Computed values

CdI2-type palladium ditelluride
functional: r²SCAN, from the Fermi surface
average Drude plasma frequency calculated with r2SCAN: 5.60 eV
lab value: plasma energy = 4.5 eV (roughly, in the basal plane, at a low temperature, from the optical conductivity's spectral weight, on a single crystal)

(100) defect chalcopyrite manganese thiogallate surface
functional: r2SCAN
γ_surf: 0.64 J m⁻²

MgCdSe2 in P-4m2
functional: r²SCAN+rVV10
total magnetic moment per atom: 0.00 μB/atom

SrSb₂ in P2₁/m, monoclinic
functional: r²SCAN+rVV10
ρ: 5.76 g cm⁻³
decomposition energy (negative if stable): -9 meV/atom
cohesion energy: 3.33 eV atom⁻¹
N(EF): 0.03 per eV per atom

CaMn₂Ge₂ in I4/mmm, tetragonal
functional: PBEsol
total magnetic moment per atom: 0.00 μB/atom

antiperovskite Sc₃InC
functional: r2SCAN
total magnetic moment per atom: 0.00 μB/atom

Ti₂IrGa₃ in P6₃/mmc, hexagonal
functional: r2SCAN
shear modulus μ: 64 GPa
elastic modulus: 168 GPa

nickel metavanadate in C2/c, monoclinic
functional: r²SCAN+U
remark: without scattering by spins
lattice thermal conductivity along the a axis at 300 K from the Boltzmann transport equation with r2SCAN+U: 2.72 W m⁻¹ K⁻¹
lattice contribution to the thermal conductivity along b at 300 K (Peierls–Boltzmann equation, r2SCAN with a Hubbard U correction): 2.71 W m⁻¹ K⁻¹
c-axis lattice thermal conductivity at 300 K from the Boltzmann transport equation with r2SCAN+U: 4.22 W m⁻¹ K⁻¹
r2SCAN+U Boltzmann-transport lattice thermal conductivity κl along the highest-κ direction at 300 K: 4.23 W m⁻¹ K⁻¹
average κL at 300 K without isotope scattering (r2SCAN+U, phonon BTE): 3.11 W m⁻¹ K⁻¹